Computed values

With PET-OMAD-S (machine-learned potential), we obtain for Li2 Pt1 Sb1 (#216) a compression modulus of 84 GPa.
Calculations on Ni5 Ti1 (#65) (-3% uniaxial strain along [001]) with r2SCAN (remark: without LO-TO splitting) yield a top zone-centre optical mode of 289 cm^-1.
Calculations on Si3 Sn1 (#160) (+0.8% biaxial strain in the (0001) plane) with B1WC yield a computed energy gap of 0.9 eV.
With BLYP, we obtain for Al2 N3 P3 Si2 Sr2 (#1) (remark: doubtful) a hole eff. mass (directional harmonic avg.) of 0.692 m₀.
With PBEsol, we obtain for TaNbMo6 (P4/mmm) a lowest ω_opt(Γ) (< 0 if imaginary) of 135.1 cm^-1.
With AM05, we obtain for N3 Ru1 W2 (#8) a N(E) within ~0.2 eV of E_F of 0.302 states/eV per atom.
With r2SCAN, we obtain for In2 S3 Sb2 Se3 (#160) (+1% biaxial strain in the (0001) plane) a computed E_g^dir of 1.210 eV.
In the lab, SiBr3 (C2/m) at ambient pressure shows a volume of 33.76 Å³/atom (173 K, diffraction). Calculations on disilicon hexabromide (#148) (at 3 GPa) with r2SCAN+D3(BJ) yield a volume per atom of 28 Å^3/atom.
Calculations on YAl2GaN4 (Pmm2) with r2SCAN yield a length of lattice vector a of 3.266 Å, a lattice parameter b of 6.659 Å, a lattice constant c of 4.529 Å, a volumetric mass density of 4.529 g/cm³ and an average nearest-neighbor distance ⟨d_NN⟩ of 1.960 Å.
With PET-OMat-S (machine-learned potential), we obtain for Se5 Sn1 Zn4 (#44) (+1% biaxial strain in the (001) plane) a volume per atom of 26 Å^3/atom.
Calculations on Al5 As3 N2 (#160) with BEEF-vdW yield a volume per atom of 18 Å^3/atom.
Calculations on Ag3 Ca2 Ge4 Mn1 (#21) with PBEsol+DMFT yield a maximum dynamically screened moment of a d shell in the paramagnetic state of 3.438 μ_B and a highest instantaneous on-site magnetic moment of the d electrons of 3.599 μ_B.